Q: What does AM05 give for BaSrCu₃O₅ (space group Amm2) (-1% biaxial strain in the (001) plane)?
A: The volume is 13.8 Å³ per atom.

Q: What does DFT-PBEsol give for Ir₁₀NiPt (space group I4/mmm)?
A: The volume is 13.9 Å³ per atom.

Task: estimate the optB88-vdW result for Cs₃K₂AuSb₂ (space group R3̄m) (-1.2% biaxial strain in the (0001) plane).
Answer: volume 40.9 Å³ per atom

Task: estimate the optB86b-vdW result for TiZrZn2 (space group P4/mmm).
Answer: volume 16.7 Å³ per atom

Q: What does vdW-DF-cx give for TiPd2Sn (space group P4/mmm)?
A: The volume is 16.9 Å³ per atom.

Q: What does HISS give for Ga2Al3As5 (space group I-4m2)?
A: The volume is 22.6 Å³ per atom.

Task: estimate the PET-OMat-S (machine-learned potential) result for Ca₃SSe₂ (space group Immm).
Answer: volume 25.4 Å³ per atom

Task: estimate the DFT-PBEsol result for Zr₃PtAl₃Ge₂ (space group P6̄2m).
Answer: volume 17.3 Å³ per atom

Task: estimate the DFT (LDA) result for cubic CsO₄Cl (space group F4̄3m).
Answer: volume 17.5 Å³ per atom
Experiment gives it a volume of 21.01 Å³/atom (diffraction).

Q: What does HSE06+D3(BJ) give for TaS2 (space group R-3m)?
A: The volume is 18.4 Å³ per atom.
Experimentally, TaS2 (Fmm2) has a volume of 35.06 Å³/atom (diffraction).

Q: What does DFT-HSE06 give for Cs4AgI3 (space group Cmmm) (at 8 GPa)?
A: The volume is 38.3 Å³ per atom.

Task: estimate the r2SCAN+SOC result for BaSrMgMoO₆ (space group F4̄3m) (at 5 GPa).
Answer: volume 12.4 Å³ per atom

Q: What does DFT-PBEsol give for Mo₂CrMn₃ (space group R3̄m) (+0.5% biaxial strain in the (0001) plane)?
A: The volume is 12.2 Å³ per atom.

Task: estimate the MACE-MPA-0 (machine-learned potential) result for TiSiO₄ (space group F4̄3m) (-1.5% biaxial strain in the (001) plane).
Answer: volume 20.7 Å³ per atom

Task: estimate the r2SCAN+D3(BJ)+SOC result for RuAl₇ (space group Cmmm).
Answer: volume 14.8 Å³ per atom

Task: estimate the HISS result for HfRhAu₂ (space group P4/mmm).
Answer: volume 16.8 Å³ per atom